LDA predicts that CsZnInBr2Cl4 (C2) (remark: doubtful) has a hole mass (harmonic mean over directions) of 2.620 m_e.
LDA predicts that Li6SbAs (P4/nmm) (2 + 2 superlattice) has a hole mass (harmonic mean over directions) of 0.312 m_e.
HSE predicts that BeOsGe (I4mm) (remark: doubtful) has a hole mass (harmonic mean over directions) of 0.252 m_e.
rVV10 predicts that ZrHf2S2Se4 (P3m1) has a hole mass (harmonic mean over directions) of 0.271 m_e, a shear modulus (Hill average) of 23.48 GPa, a Young's modulus (Hill average) of 58.12 GPa, an elastic constant C11 of 118.3 GPa and an elastic constant C12 of 25.23 GPa.
LDA gives BaMgTe2 (Cmcm) a hole mass (harmonic mean over directions) of 0.404 m_e.
SG4 predicts that Sr3BiBr3 (Pm-3m) has a hole mass (harmonic mean over directions) of 0.274 m_e, a shear modulus (Hill average) of 16.32 GPa, a Young's modulus (Hill average) of 40.61 GPa, an elastic constant C11 of 66.47 GPa and an elastic constant C12 of 6.41 GPa.
r²SCAN gives Mg3Zn3GeS8 (C2/m) (remark: doubtful) a hole mass (harmonic mean over directions) of 0.801 m_e.
r²SCAN gives RbHgBiCl6 (P312) (remark: doubtful) a hole mass (harmonic mean over directions) of 8.731 m_e.
r2SCAN+rVV10+SOC predicts that Be2CdPbSe4 (I-4) has a hole mass (harmonic mean over directions) of 0.494 m_e.
r²SCAN gives NaLiSn2Br6 (R3) a hole mass (harmonic mean over directions) of 1.136 m_e.
GGA-PBEsol gives FrLuSe2 (R-3m) a hole mass (harmonic mean over directions) of 0.370 m_e, a shear modulus (Hill average) of 24.62 GPa, a Young's modulus (Hill average) of 61.30 GPa, an elastic constant C11 of 71.46 GPa and an elastic constant C12 of 19.29 GPa.
r²SCAN gives YSc4InN6 (P-3m1) a hole mass (harmonic mean over directions) of 0.409 m_e, a shear modulus (Hill average) of 136.7 GPa, a Young's modulus (Hill average) of 333.5 GPa, an elastic constant C11 of 397.1 GPa and an elastic constant C12 of 106.3 GPa.
r2SCAN+D3(BJ)-ATM predicts that TiSi2C3 (P3m1) has a hole mass (harmonic mean over directions) of 0.788 m_e.
LDA (VWN) gives SnBiO2Br (I4mm) a hole mass (harmonic mean over directions) of 1.164 m_e.
LDA predicts that CsRbSbF5 (Amm2) (remark: doubtful) has a hole mass (harmonic mean over directions) of 8.123 m_e.
LDA gives In2GaAlSe4 (C2) a hole mass (harmonic mean over directions) of 0.529 m_e.
r²SCAN predicts that Ba2Ga2Al2Se3S5 (P1) has a hole mass (harmonic mean over directions) of 0.761 m_e, a highest zone-centre vibration of the computed cell of 467.4 cm⁻¹ and an energy of mixing from BaGaAlS4 and BaGaAlSe4 in the P4/nbm structure of 5.525 meV/atom.
GGA-PBEsol predicts that Ba2Mg2Se3S (Pmm2) has a hole mass (harmonic mean over directions) of 0.569 m_e, a shear modulus (Hill average) of 23.47 GPa, a Young's modulus (Hill average) of 60.31 GPa, a highest zone-centre vibration of the computed cell of 305.7 cm⁻¹, an energy of mixing from BaMgS2 and BaMgSe2 in the Pmmn structure of -8.753 meV/atom and a Poisson's ratio (Hill average) of 0.285.
TASK predicts that Mg2PtO4 (Cmmm) has a hole mass (harmonic mean over directions) of 1.815 m_e.
GGA-PBEsol gives yttrium pyrosilicate (Fd-3m) a hole mass (harmonic mean over directions) of 1.448 m_e, a shear modulus (Hill average) of 139.5 GPa, a Young's modulus (Hill average) of 349.4 GPa, an elastic constant C11 of 427.2 GPa and an elastic constant C12 of 139.4 GPa. In experiments on Y2Si2O7 (C2/m), the shear modulus is 65 GPa. In experiments on Y2Si2O7 (beta (type C), C2/m), the Young's modulus is 188 GPa (ceramic, 300 K, nanoindentation).
r2SCAN+D3(BJ) predicts that ScLuO3 (P-6m2) has a hole mass (harmonic mean over directions) of 2.004 m_e.
optPBE-vdW predicts that KLaO2 (P63/mmc) (remark: doubtful) has a hole mass (harmonic mean over directions) of 1.905 m_e.
LDA predicts that SrCaTe6 (P-4) has a hole mass (harmonic mean over directions) of 0.555 m_e.
r²SCAN gives HfTeH2 (R3m) a hole mass (harmonic mean over directions) of 0.270 m_e.
r²SCAN gives SnGe2O6 (P-31m) (remark: doubtful) a hole mass (harmonic mean over directions) of 2.435 m_e.
r2SCAN+rVV10 gives SnGeSi2O8 (C2/m) a hole mass (harmonic mean over directions) of 1.317 m_e.
mBJ gives Au2ZnGeS4 (I-4) a hole mass (harmonic mean over directions) of 0.644 m_e.
TASK gives TlInCl2F4 (C2/m) (remark: doubtful) a hole mass (harmonic mean over directions) of 1.401 m_e.
r2SCAN+D3(BJ) predicts that LuAlCl6 (C2) (remark: doubtful) has a hole mass (harmonic mean over directions) of 1.783 m_e.
GGA-PBEsol predicts that Be4CdZn3Se8 (P3m1) has a hole mass (harmonic mean over directions) of 0.519 m_e, a shear modulus (Hill average) of 33.15 GPa, a Young's modulus (Hill average) of 85.47 GPa, an elastic constant C11 of 108.7 GPa and an elastic constant C12 of 45.22 GPa.
optPBE-vdW predicts that CaHfSe3 (P-1) (remark: doubtful) has a hole mass (harmonic mean over directions) of 0.365 m_e.
r²SCAN predicts that SnHf2SiO8 (Immm) has a hole mass (harmonic mean over directions) of 1.640 m_e.